Simulation summary

Formula & Symmetry & Case & lab value & Theory & Remark & Mean atomic volume [A^3/atom] \\
\hline
intermetallic TiCoPtAl & F-43m, cubic & ε_[001] = +2.4%, uniaxial & - & r2SCAN+rVV10 & doubtful & 14.0 \\
Cr4V2C3N3 & P3m1, trigonal & - & - & PET-OMat-S (machine-learned potential) & - & 8.3 \\
Ga3Al3S6TeSe2 & Cm, monoclinic & - & - & PET-OMAD-S (machine-learned potential) & - & 22.9 \\
intermetallic V10Ru & C2/m, monoclinic & - & - & r2SCAN+rVV10 & - & 13.1 \\
intermetallic Pt4AgZn3 & I4/mmm, tetragonal & - & - & SevenNet-l3i5 (machine-learned potential) & - & 15.2 \\
PtSeS & P2/m, monoclinic & P2/m atomic arrangement with 67% mixed pairs & - & rev-vdW-DF2 & - & 20.5 \\
MoPt4Ni3 & I4/mmm & at 6 GPa & - & EAM (force field) & - & 13.0 \\
SnSi3O8 & Immm & -0.75% uniaxial strain along [100] & - & PBEsol & - & 8.9 \\
ferruccite (NaBF4) & Cmcm & - & volume 12.11 Å³/atom (diffraction) & r2SCAN & - & 11.4 \\
BiLa6SbO6 & Cm, monoclinic & - & - & MACE-MPA-0 (machine-learned potential) & - & 22.4 \\
Hf3ZrC2S2 & P-6m2 & P-6m2 order with 20% unlike pairs & - & r2SCAN & - & 15.0 \\
intermetallic Cu4AgAl5 & P4/mmm, tetragonal & - & - & HSEsol & doubtful: it relaxed to a cell whose proportions differ from the given one's by over 8% & 13.6 \\